With HSE06 hybrid DFT, we obtain for triclinic Ag<sub>2</sub>AlInSSe<sub>3</sub> (space group P1, no. 1) a formation enthalpy of -0.68 eV atom⁻¹.

With r2SCAN meta-GGA, we obtain for orthorhombic AlNZr<sub>3</sub> (space group Cmcm, no. 63) ((010)-plane biaxial strain: +1.6%) a mean atomic volume of 17.8 Å^3/atom.

Calculations on Rh2AgGe (space group Fm-3m) with optB88-vdW yield a near-Fermi-level density of states (DOS, window half-width ≈ 0.4 eV) of 0.507 states/eV per atom.

With PET-OMAD-S (machine-learned potential), we obtain for Al2TaC2 (space group C2/m) (C2/m order) a formation enthalpy of 0.05 eV atom⁻¹.

With r²SCAN+D3(BJ), we obtain for CdI2-type HfSe<sub>2</sub> (sheared by +2.25% between the [11-20] and [1-100] axes) a calculated minimum direct energy gap of 1.623 eV. As measured, unstrained HfSe2 (1T, P-3m1) has a smallest direct gap of 2.02 eV (reflectivity).

With HISS, we obtain for tetragonal Al<sub>2</sub>Ni<sub>5</sub>U (space group I4/mmm, no. 139) a magnetic moment per atom of 0.26 μ_B/atom.

With MS-PBEl, we obtain for orthorhombic NbPd<sub>2</sub> (space group Immm, no. 71) a mean atomic volume of 15.4 Å^3/atom.

Calculations on monoclinic C<sub>4</sub>MoTi<sub>2</sub>V (space group C2/m, no. 12) with DFT (PBEsol) yield a Debye characteristic temperature from elastic data of 910.4 K.

Calculations on orthorhombic CoFeMn<sub>2</sub> (space group Amm2, no. 38) ((001)-plane biaxial strain: -1%) with PET-MAD-S 1.6 (machine-learned potential) yield a strain energy per atom of 3.023 meV atom⁻¹ and an avg. in-plane stress (+ = tension) of -4.896 GPa.

With HSE06 hybrid DFT, we obtain for tetragonal Ba<sub>2</sub>OSrTl (space group P4/mmm, no. 123) a lowest zone-center optical phonon frequency (negative if imaginary) of 46.57 1/cm.

With r²SCAN+rVV10, we obtain for rhombohedral Cr<sub>3</sub>MnSe<sub>8</sub> (space group R-3m, no. 166) ((0001)-plane biaxial strain: -1.5%) a mean atomic volume of 20.7 Å^3/atom.

Calculations on rutile NiO<sub>2</sub> with HSE06 hybrid DFT (remark: doubtful: it includes the strain energy of another functional's geometry) yield a ΔE relative to P-3m1 of 145.3 meV atom⁻¹.